DFT results

YPS4 (space group P21/c)
functional: hybrid DFT (HSE06)
theoretical band gap: 3.5 eV

K2TbNb5O15 (space group P4/mbm)
functional: GW (G₀W₀@r2SCAN)
remark: 4f levels left out
theoretical band gap: 3.5 eV

Zn3Ti2N4 (space group P-4m2)
functional: DFT (r2SCAN)
theoretical band gap: 0.0 eV

FeIrGa (space group Pnma, orthorhombic)
functional: r2SCAN+rVV10
theoretical band gap: 0.0 eV

TaCo2As3 (space group P-6m2, hexagonal), no spin
functional: r2SCAN+rVV10
theoretical band gap: 0.0 eV

Y4TiF16 (space group P21, monoclinic)
functional: hybrid DFT (HSE06)
theoretical band gap: 6.8 eV

MnFeSe2I (space group R3m, rhombohedral)
functional: r2SCAN+rVV10
theoretical band gap: 0.4 eV

ordered Ga0.5Al0.5Te0.5S0.5 (space group P63mc, hexagonal)
functional: G0W0 with spin-orbit coupling
theoretical band gap: 1.4 eV

NbBO4 (space group I41/a, tetragonal)
functional: hybrid DFT (HSE06)
theoretical band gap: 4.0 eV

CoAlCrBSe6 (space group P-31m, trigonal)
functional: r2SCAN+rVV10
theoretical band gap: 0.0 eV

CaSc2O4 (space group P-6, hexagonal)
functional: DFT (r2SCAN)
theoretical band gap: 3.6 eV

Cu2ZnAs2 (space group P21/c, monoclinic)
functional: r2SCAN+rVV10
theoretical band gap: 0.2 eV

Pd4Hg5Te (space group P-4m2, tetragonal)
functional: hybrid DFT (HSE06)
theoretical band gap: 0.0 eV

Zn2InAsN4 (space group I-4, tetragonal)
functional: hybrid DFT (HSE06)
theoretical band gap: 2.2 eV

TlCd5O(OH)6F5 (space group Pm), start: HSE06
functional: GW (G₀W₀@HSE06)
theoretical band gap: 3.6 eV

Ta2Se (space group P4/nmm, tetragonal), no spin
functional: r2SCAN+rVV10
theoretical band gap: 0.0 eV
lab value: Ta2Se (P4/nmm): band gap 0 eV (a metal, no gap)

NiMoN2 (space group P63/mmc, hexagonal)
functional: DFT (r2SCAN)
theoretical band gap: 0.0 eV

MnFeSi5 (space group P21/m)
functional: DFT (r2SCAN)
theoretical band gap: 0.0 eV

NaCu3Te2 (space group R3m)
functional: r2SCAN+rVV10
theoretical band gap: 0.4 eV

cubic NiS2
functional: hybrid DFT (HSE06)
theoretical band gap: 2.2 eV
lab value: band gap 0.27 eV

Bi2Se3 (space group Fddd)
functional: hybrid DFT (HSE06)
theoretical band gap: 1.0 eV
lab value: Bi2Se3 (trigonal layered, R-3m): band gap 0.2 eV (optical measurement)

DyVO4 (space group Cmc21, orthorhombic)
functional: hybrid DFT (HSE06)
remark: 4f levels left out
theoretical band gap: 3.3 eV
lab value: DyVO4 (I41/amd): optical gap 3.72 eV (roughly, at an unstated temperature, by diffuse reflectance, on a polycrystal)

MgTi3O4N2 (space group P1)
functional: hybrid DFT (HSE06)
theoretical band gap: 3.3 eV

BiOS (space group P-1, triclinic)
functional: r2SCAN+rVV10
theoretical band gap: 1.1 eV

PtSc2S4 (space group P21/c)
functional: r2SCAN+rVV10
theoretical band gap: 1.2 eV

V2O5 (space group Cm, monoclinic)
functional: r2SCAN+rVV10
theoretical band gap: 0.5 eV
lab value: V2O5 (Pmmn): band gap 2.24 eV (single crystal, semiconducting state)

CaAlC2 (space group P-1, triclinic)
functional: r2SCAN+rVV10
theoretical band gap: 0.0 eV

SrRu2Te5 (space group C2/c, monoclinic)
functional: DFT (r2SCAN)
theoretical band gap: 0.9 eV

Be7BO7N (space group P3m1, trigonal)
functional: hybrid DFT (HSE06)
theoretical band gap: 8.5 eV

NbMnAuSnSi (space group C2/m, monoclinic)
functional: DFT (r2SCAN)
theoretical band gap: 0.0 eV

NbTeF2 (space group P-1, triclinic)
functional: r2SCAN+rVV10
theoretical band gap: 0.0 eV

P2SI4 (space group Fdd2, orthorhombic)
functional: DFT (r2SCAN)
theoretical band gap: 2.1 eV